First-principles data

Crystal & Symmetry & System & Theory & Result & measured \\
\hline
Ge4SSe2Te & Pm & - & rev-vdW-DF2 & calculated min. direct gap 0.675 eV & - \\
Mg2CdPI2Cl & P4/mmm, no. 123 & uniaxial ε_[001] = +2%, ε⊥ = 0 & DFT-PBE & density of states N(E) averaged over approximately EF ± 0.2 eV 0.101 states/eV per atom; strain energy Es 2.047 meV atom⁻¹; uniaxial stress (+ tensile, − compressive) 1.322 GPa & - \\
Al2InGa3Sb6 & P31m & +2.4% biaxial strain in the (0001) plane & MACE-MPA-0 (machine-learned potential) & volume per atom 31.8 Å^3/atom & - \\
Ta3Nb3As2P4 & Cm, no. 8 & (001)-plane biaxial strain: -1% & PET-OMAD-S (machine-learned potential) & strain energy Es 2.618 meV atom⁻¹; mean biaxial stress (tension positive) -2.678 GPa & - \\
intermetallic YPb3 & Pm-3m, no. 221 & - & DFT-r2SCAN & volume per atom 28.7 Å^3/atom & volume 28.05 Å³/atom (diffraction) \\
InAl3PAs3 & Pm, no. 6 & -2.4% strain applied along the [001] axis & DFT-PBEsol & cell length a 6.657 angstrom; b lattice parameter 4.077 angstrom; lattice parameter c 6.830 angstrom; crystallographic density Dx 4.045 g cm⁻³; average distance from each atom to its closest neighbor 2.434 angstrom; d_min(Al–first shell) 2.388 angstrom & - \\
Ge3Si3N8 & Pm, no. 6 & -2% strain applied along the [001] axis & DFT-PBEsol & direction-averaged hole mass mh (harmonic mean) 1.234 m0; strain energy Es 3.536 meV atom⁻¹; uniaxial stress (+ tensile, − compressive) -4.763 GPa & - \\
InBN2 & R-3m, no. 166 & - & DFT-r2SCAN & direction-averaged hole mass mh (harmonic mean) 0.470 m0 & - \\
Ti3Mo2N5 & R-3m & - & PW91 & calculated Eg 0.00 eV & - \\
SnReTe4 (tin rhenium telluride) & P-6m2, no. 187 & - & vdW-DF-cx & density of states N(E) averaged over approximately EF ± 0.2 eV 0.680 states/eV per atom & - \\
SnHfSiO6 & P222_1, no. 17 & ordered, space group P2221, 100% unlike pairs & DFT-PBE & volume per atom 20.4 Å^3/atom & - \\
intermetallic IrRu & P4/mmm, no. 123 & - & DFT (LDA) & density of states N(E) averaged over approximately EF ± 0.4 eV 0.903 states/eV per atom & - \\